Crystal & Space group & Case & Functional & Result & experiment \\
\hline
1T-TiSe2 & P-3m1 & - & optB86b-vdW & E_form -1.2 eV/atom & - \\
Hg3S4Tl2 & C2/c, monoclinic & on the r2SCAN+rVV10 structure & LAK & calculated Eg 2.1 eV & optical gap = 2.05 eV (at an unstated temperature) \\
niobium pentabromide & P-1, triclinic & - & DFT-PBE & lattice constant a 7.338 Å; b-axis length 7.874 Å; cell length c 10.275 Å; unit cell angle ∠(b, c) 109.76 °; angle between the a and c axes 90.37 °; unit cell angle ∠(a, b) 116.50 ° & - \\
B1 cerium monosulfide & - & - & vdW-DF3-opt2 & magnetization M 0.0 μB per atom & - \\
PtHg2 & P4/mmm & - & DFT (r2SCAN) & longitudinal acoustic velocity (vL) 3.05 km s⁻¹; transverse acoustic velocity 1.38 km s⁻¹; Debye temp. 161 K & Debye temperature = 167 K (tetragonal, 199Hg Mössbauer recoil-free fraction) \\
Ni3Sn-type LaAl3 & P63/mmc & - & rVV10 & mean atomic volume 23 Å³ per atom & - \\
fluorite-type titanium hydride & - & - & DFT (r2SCAN) & lattice constant a 4.413 Å & a = 4.44 Å (fcc) \\
hexagonal lanthanum bromide & - & - & r2SCAN+rVV10 & cohesive energy E_coh 4.47 eV/atom & cohesive energy = 4.32 eV per atom (heats of formation) \\